First-principles data

CaHOF(100) slab [Pmn2_1], slab thickness = 7.0 Å by r²SCAN -> EA 1.30 eV
Ni3InN [Pm-3m], P substituting for N, 25% P by r²SCAN -> electronic density of states near the Fermi level (within about 0.4 eV) 0.417 states/eV per atom
TaIr2Cu [P4/mmm], neutral Cu vacancy, 32-atom cell, from the pure elements by HSE (remark: doubtful: it includes the strain energy of another functional's geometry) -> formation energy 1.83 eV
La3Cu3Al [P2_1/m], neutral Cu monovacancy (9-fold site), 28-atom cell, μi = μi(pure element) by r2SCAN+rVV10 -> formation energy 0.79 eV
TiCo2NiSi5 [P3m1], substitutional Nb on the Ti site, on 1 of 4 sublattice sites by r²SCAN (remark: doubtful: it includes the strain energy of another functional's geometry) -> ΔE_sub 0.47 eV
CrFe5Ni6(100) slab [C2/m], slab thickness = 18.2 Å by GGA-PBEsol (remark: doubtful) -> electronic density of states near the Fermi level (within about 0.2 eV) 0.894 states/eV per atom, spin polarisation in the vicinity of the Fermi level -27.43 %, largest local spin magnetic moment μ_spin 2.713 μB
ordered Hf0.25Zr0.75S2 [P2/m], 2D sheet, thickness of 2 layers by GGA-PBEsol -> hole conductivity effective mass (directional harmonic mean) 0.251 m_e
kesterite Cu2ZnGeS4 [I-4] by HSE -> theoretical widest gap in the density of states around EF 1.950 eV, theoretical ε(lowest unoccupied) − ε(highest occupied) 1.950 eV [measured: band gap 2.11 eV (10 K, optical transmission)]
indium orthovanadate (InVO4) [Pnc2], neutral In-on-vanadium antisite, calculated in a cell of 24 atoms by GGA-PBEsol -> total spin moment ms of the cell 2 μB, largest local spin magnetic moment μ_spin 0.212 μB
CuAsO4 [I-4], neutral H interstitial, 24-atom cell, from the pure elements by HSE -> formation energy -2.33 eV
InGaSe3 [P21/m], Cd substituting for In, 1 in 8 by LDA (remark: doubtful: it includes the strain energy of another functional's geometry) -> ΔE_sub 0.78 eV
RuPdGeSi [Pmn2_1] by PBE0-1/3 (remark: doubtful) -> theoretical widest gap in the density of states around EF 1.318 eV, theoretical ε(lowest unoccupied) − ε(highest occupied) 1.318 eV
NbV2S6 [Cm] by GGA-PBEsol (remark: doubtful: it includes the strain energy of another functional's geometry) -> ΔH_mix relative to NbS2 (R3m) and VS2 (R3m) 14.22 meV atom⁻¹
Ge2C(110) slab [I4_1/amd], slab thickness = 7.4 Å by r²SCAN -> surface energy per unit area 1.49 J/m^2
Ag5Cu2 [C2/m], neutral native Ag interstitial, calculated in a cell of 35 atoms by r²SCAN (remark: doubtful: a label or description may not fit the structure that was computed) -> maximum host-atom displacement 3.001 Å
Y2Pd2Ga [P4/mbm], (101) surface, 11.5 Å film by HISS -> electronic density of states near the Fermi level (within about 0.2 eV) 0.460 states/eV per atom